First-principles data

- α-OSn: MACE-MPA-0 (machine-learned potential) (remark: doubtful: it includes the strain energy of another functional's geometry) enthalpy of formation -1.41 eV per atom [observed: formation enthalpy = -285.8 kJ/mol (298 K)]
- PbSb2Sn (R3m): optB88-vdW (remark: doubtful: it includes the strain energy of another functional's geometry) enthalpy of formation 0.15 eV per atom
- Pt2Si (P-62m): PET-OMat-S (machine-learned potential) enthalpy of formation -0.63 eV per atom [observed: Pt2Si (I4/mmm): formation enthalpy = -190 kJ/mol (298.15 K, calorimetry)]
- Cd4MgS3Te2 (I4mm): LDA enthalpy of formation -0.57 eV per atom
- HfO2 (P-3m1): LDA enthalpy of formation -3.70 eV per atom [observed: HfO2 (monoclinic, P21/c): formation enthalpy = -1144.7 kJ/mol (298 K)]
- SnGe (F-43m): r2SCAN+SOC (remark: doubtful: it includes the strain energy of another functional's geometry) enthalpy of formation 0.03 eV per atom
- CdIn2O4Sn (P-3m1): LDA (remark: doubtful: it includes the strain energy of another functional's geometry) enthalpy of formation -1.15 eV per atom
- TiC (P-6m2): revPBE (remark: doubtful: it includes the strain energy of another functional's geometry) enthalpy of formation -0.21 eV per atom [observed: TiC (Fm-3m): formation enthalpy = -44.1 kcal/mol (298 K, composition TiC0.996, corrected with newer TiO2 formation heat, combustion calorimetry)]